Simulation summary

## TiCo3 in P63/mmc, (0001) surface, 18.5 Å film
MEAM (force field) results
surface energy per unit area: 2.43 J/m2

## KBaSb in P63/mmc, no. 194, (11-20) slab, 6.0 Å film
WC results
E_vac − E_VBM: 2.35 eV

## Sc3In3Ga2N8 in P2/m, no. 10, neutral scandium monovacancy (site 2 of 2), 32-atom cell
r²SCAN results
remark: doubtful: the moment doesn't fit the electron count, so bands are partly filled on this k-mesh
net magnetic moment of the simulation cell (spin only): 2.827 μB
largest atomic spin magnetic moment: 0.258 μB

## In2GaAlSb4 in P-4m2, no. 115, boron dopant on a gallium site, 1 in 4
r²SCAN results
length of lattice vector a: 4.450 Å
lattice parameter c: 25.26 Å
average nearest-neighbor distance at the 4-coordinate dopant site: 2.378 Å
ΔV_atom/V_atom: -2.500 %

## La2NiAl4Ge2 in I4/mmm, no. 139, (100) slab, 4.2 Å film
r²SCAN results
WF: 3.67 eV

## PtNi2Si4 in R-3m, no. 166, (11-20) slab, 9.2 Å film
r²SCAN results
surface energy per unit area: 1.64 J/m2

## CdI2-type VBr2 in P-3m1, sheet, 1 layer
DFT-LDA results
remark: not the ground state
CBM depth below vacuum: 3.78 eV

## Ta2Ru3Co3 in P-4m2, no. 115, zirconium dopant on a tantalum site (next to 8 Co and 4 Ru), 1 in 8
PET-OMat-S (machine-learned potential) results
substitutional energy: 0.25 eV

## SnSe in P21/m, no. 11, freestanding sheet, 1 layer
DFT-LDA results
remark: doubtful: the cells may differ in a second way, such as a distortion that only some of them made, so their differences needn't come from the stated change
calculated min. direct gap: 0.572 eV
observed: bulk SnSe (orthorhombic (GeS-type, Pnma)): smallest direct gap 1.07 eV (single crystal, 20 K, photoreflectance)

## Ta3MoW4B4 in Amm2, no. 38
r²SCAN results
volume per atom: 12.7 A^3/atom

## Hf3Ti2Se10, freestanding sheet
WC results
calculated energy separation between the highest filled and lowest empty states: 0.000 eV

## Ga3Al3N5Sb in P3m1, no. 156, oxygen dopant on a nitrogen site (site 1 of 5), 20% O
DFT-LDA results
DOS within ~0.4 eV of E_F: 0.099 states/eV per atom